CdZnSe₂ [P3m1]; LDA; calculated band gap: 0.62 eV; vs observed: CdZnSe2 (alloy, F-43m): band gap 2.1 eV (experimental value quoted from Adachi's 2009 compilation)
Mg2HfPbO6 [Amm2]; HSE06@PBE; calculated band gap: 2.33 eV
SbNbP₂Br₂ [P6̄m2]; LDA; calculated band gap: 0.00 eV
CoTiNi₂Ge₄ [Pm], +2% (100) biaxial strain; PBE+SOC; calculated band gap: 0.00 eV
Si₃Ge₅ [P4̄3m], (001) biaxial strain, ε∥ = +1%, ε⊥ = 0; GFN1-xTB (tight binding); calculated band gap: 0.20 eV
CsGaS₂-mC16, -1% [010] uniaxial strain; PBE+D4; calculated band gap: 3.12 eV
LiMnF₃ [Pccn]; PBE; calculated band gap: 2.26 eV
alpha-cesium lead triiodide [Pm3̄m], P = 4 GPa; PBEsol; calculated band gap: 0.79 eV
CdZnNbVO₇ [P1], -3% (001) biaxial strain; PBEsol0; calculated band gap: 5.20 eV
Sr₂PdAu₃Ge₄ [Ibam], Ibam site ordering, fraction of unlike pairs = 25%; PBEsol; calculated band gap: 0.00 eV
TaRh₃ [Pm3̄m], in the TaCo₃ lattice; r2SCAN; calculated band gap: 0.00 eV
wurtzite zinc(II) selenide [P6₃mc]; HSE06; calculated band gap: 2.77 eV; vs observed: band gap 2.8 eV (wurtzite)